First-principles data

## BN (P-6m2), +3% biaxial strain in (0001), no Poisson relaxation
GFN1-xTB (tight binding) results
computed Eg (direct): 3.746 eV
measured: BN (hexagonal (h-BN), P63/mmc): smallest direct gap = 6.45 eV (film, doped, 300 K, photocurrent excitation spectroscopy)

## Ga3AlPAs3 (Amm2), +0.8% uniaxial strain along [010]
PET-OMAD-S (machine-learned potential) results
atomic volume: 22 Å^3/atom

## CaMgCl4 (C2/m), C2/m order with 50% unlike pairs
hybrid DFT (HSE06) results
remark: doubtful: it includes the strain energy of another functional's geometry
configurational energy (P-3m1 ordering taken as zero): -12.61 meV/atom

## RbBiTe2 (P63/mmc)
HSEsol results
computed Eg (direct): 1.831 eV